Computed values

PET-MAD-S 1.6 (machine-learned potential) run on PtCu3 [Pm-3m], (111) surface, 10.8 Å film finished: γ_surf = 1.7 J m-2
HSE06@PBE run on In3P2As [#119], antimony substitutional on arsenic, 1 in 5 finished: calculated max. energy gap near E_F = 0.854 eV, calculated HOMO-LUMO gap = 0.854 eV
DFT-PBEsol run on ordered Hf0.5Ti0.5O2 [#4] finished: formation energy = -3.3 eV atom⁻¹; vs observed: HfTiO4 (orthorhombic alpha-PbO2 type, disordered, Pbcn): formation enthalpy -2034 kJ/mol (powder, 298 K, oxide-melt solution calorimetry with tabulated oxide enthalpies)
DFT-PBE run on SnSiC2 [R3m] finished: unit-cell parameter a = 3.348 angstrom, unit cell dimension c = 16.51 angstrom, volumetric mass density = 5.309 g/cm3, average distance from each atom to its closest neighbor = 1.961 angstrom, average distance from C to its 4 nearest neighbors = 2.058 angstrom
GFN1-xTB (tight binding) run on NbW3S8 [P-6m2], neutral S vacancy (site 2 of 4), 36-atom cell (remark: doubtful: the average over energy may be far from the value at the Fermi level itself, and can even change the other way) finished: density of states within about 0.4 eV of the Fermi energy = 0.264 states/eV per atom
DFT-HSE06 run on ordered Sc2Se1.5Te1.5, two-dimensional crystal finished: calculated max. energy gap near E_F = 1.462 eV, calculated HOMO-LUMO gap = 1.462 eV
DFT-PBEsol run on (111)-oriented fcc Cu surface, 22.6 Å film finished: work function = 4.9 eV; vs observed: work function 4.89 eV (fcc, single crystal, (111) face)
DFT-PBEsol run on (100)-oriented ordered Ta0.5Nb0.5Se4 surface [#89], 5.9 Å film finished: average distance from each atom to its closest neighbor = 2.438 angstrom, film thickness (nucleus to nucleus) = 4.088 angstrom, minimum nearest-neighbour distance = 2.391 angstrom
rev-vdW-DF2 run on 1T-VTe2, two-dimensional crystal, 4 layers finished: density of states within about 0.2 eV of the Fermi energy = 0.693 states/eV per atom, spin polarization around the Fermi energy = -1.62 %, maximum atom-resolved spin moment = 0.736 Bohr magnetons
DFT-PBEsol run on Al3Zn [Pm-3m], (111) surface, 9.3 Å film finished: work function = 3.9 eV
PET-OMat-S (machine-learned potential) run on (100)-oriented LaCu2Sn2 surface [#129], 4.5 Å film finished: γ_surf = 0.9 J m-2
DFT-PBEsol run on CoCu [P63/mmc] finished: incompressibility = 189 GPa